Sc2InAl3N6 (scandium indium aluminum nitride) (Amm2, #38), V_{Sc}^0 center (site 1 of 2), pure-element reservoirs, 24-atom supercell by PBE => ΔEf 8.46 eV
In2NP (Pmc2_1, #26) by PET-OMat-S (machine-learned potential) => volume 20.8 Å3/atom
CaZrCo4Si4 (calcium zirconium cobalt silicide) (C2/m, #12) by PBEsol => volume 13.7 Å3/atom
HSi4, 2D sheet, F-terminated in place of the outermost H by PBEsol => calculated Eg (direct) 1.407 eV
Fe-Co-Pt compound FeCo2Pt3 (C2/m, #12), (010) slab, 5.7-Å-thick slab by WC (remark: doubtful: it includes the strain energy of another functional's geometry) => surface energy per unit area 2.78 J/m²
cubic La2O3, Sc_{La} center (site 2 of 2), 1 out of 16 by PBE => unit-cell parameter a 11.31 Å, average nearest-neighbor distance at the 6-coordinate dopant site 2.226 Å, per-atom volume change ΔV/V0 -2.373 %
211 MAX phase AlCZr2, Zr_{Al}^0 center, cell size N_atoms = 32 by r2SCAN => mean outward relaxation of the nearest neighbours around the defect 0.019 Å, maximum change in position of a host atom 0.149 Å
Ni (Fm-3m) by PBE => unit-cell parameter a 3.518 Å [lab value: a = 3.524 Å (fcc)]
Ag-Cu-Al compound Ag2CuAl (P3m1, #156) by PBEsol => lowest optical-branch frequency at the BZ center (negative for an imaginary mode) 62.57 cm⁻¹
Bi2CdS4 (bismuth cadmium sulfide) (I-42d, #122) by PBE+D3 => volume 26.4 Å3/atom
Li5In4 (P-3m1), (0001) surface, 8.8 Å film by LDA => density of states N(E) averaged over approximately EF ± 0.2 eV 0.280 states/eV per atom
MgZrN2 (magnesium zirconium nitride) (R-3m, #166), (11-20) slab, 9.7-Å-thick slab by r2SCAN+rVV10 (remark: doubtful: it includes the strain energy of another functional's geometry) => surface energy per unit area 2.80 J/m²
GaAl2Sb3 (P3m1), neutral Ga-on-Sb antisite (next to 1 Al and 3 Ga), 24-atom cell, from the pure elements by revPBE (remark: doubtful: it includes the strain energy of another functional's geometry) => ΔEf 1.23 eV
HfTi3O8 (Cmmm), V substituting for Ti (site 1 of 2), 1 in 6 by PBEsol+U => net spin magnetisation per cell 0.999 μ_B, largest single-site spin moment (m_max) 0.989 μ_B
CIrS4 (P2_1/c, #14), (010) slab, 8.5-Å-thick slab by PBEsol => surface energy per unit area 0.64 J/m²
C (Ia-3), Al substituting for C, 1 in 32 by vdW-DF-C09 => net spin magnetisation per cell 0.963 μ_B, largest single-site spin moment (m_max) 0.390 μ_B
HfS2Se4Te2Zr3, 2D sheet by optB88-vdW (remark: doubtful: it includes the strain energy of another functional's geometry) => ΔEf -1.28 eV per atom
TiN (titanium nitride), (110) slab, 6.0-Å-thick slab by PBE => vacuum work function 3.28 eV [lab value: TiN (Fm-3m): work function 4.7 eV]
Si6Ge5Sn (P3m1) by PBEsol => density of states N(E) averaged over approximately EF ± 0.4 eV 0.081 states/eV per atom
O2V(R), (100) slab, 4.5-Å-thick slab by r2SCAN => density of states N(E) averaged over approximately EF ± 0.2 eV 0.929 states/eV per atom
2H-CdI2 (P-3m1), sheet, 3 layers by LDA => VBM depth below vacuum 6.32 eV
BrCsI2Pb perovskite (P4/mmm, #123) by r2SCAN => volume 47.8 Å3/atom [lab value: BrCsI2Pb (P21/m): volume 48.16 Å³/atom (295 K, diffraction)]
Li2Si (lithium silicide) (R-3m, #166), Li_{i}^0 center, cell size N_atoms = 24 by PBEsol => maximum change in position of a host atom 0.144 Å
SSnTe (P3m1, #156), 2D sheet, 1-layer by rev-vdW-DF2 (remark: doubtful) => vacuum work function 5.02 eV
PbCdTe2 (R-3m) by MACE-MPA-0 (machine-learned potential) => stiffness matrix element C44 18.17 GPa
Ga2InP2Sb (I-4m2, #119), (100) slab, 4.1-Å-thick slab by PBEsol => surface energy per unit area 0.53 J/m²
CSnTeZn (R3m, #160), (11-20) slab, 5.7-Å-thick slab by PBEsol => average nearest-neighbor distance 2.086 Å, height difference between the highest and lowest nuclei in the film 4.678 Å, separation of the closest pair of atoms 1.439 Å
CsCl-type AlPd, (110) slab, 12.9-Å-thick slab by optB88-vdW (remark: doubtful: it includes the strain energy of another functional's geometry) => surface energy per unit area 1.31 J/m²
PtPb (P63/mmc), (11-20) surface, 4.3 Å film by PBEsol => average nearest-neighbor distance 2.754 Å, height difference between the highest and lowest nuclei in the film 3.070 Å, separation of the closest pair of atoms 2.736 Å
SiGe5N8 (Pm) by HSE06@PBE => calculated electronic band gap 4.03 eV
vacancy-ordered double perovskite Cs2PtBr6 (Fm-3m), (110) surface, 7.8 Å film by PET-OMAD-S (machine-learned potential) => surface energy per unit area 0.09 J/m²
La2Sb (I4/mmm) by PET-MAD-S 1.6 (machine-learned potential) => ΔEf -1.06 eV per atom [lab value: formation enthalpy -293.8 kJ/mol (300 K, direct-reaction isoperibol calorimetry)]